First-principles data

Experimentally, SiC (R3m) has a volume of 10.37 Å³/atom (24-layer polytype, diffraction). According to HSE, 24R-silicon carbide has a volume of 10.3 Å³/atom. At the r²SCAN level, CsBa5Ta4Nb2O18 in Pmmm shows a volume of 13.8 Å³/atom. At the r2SCAN+rVV10 level, trigonal Mg₁₃ZnSe₁₄ in P3m1, No. 156 shows a volume of 20.5 Å³/atom. According to r2SCAN+U, rhombohedral Ni₄MnO₅ in R3̄m, No. 166 has a volume of 9.5 Å³/atom.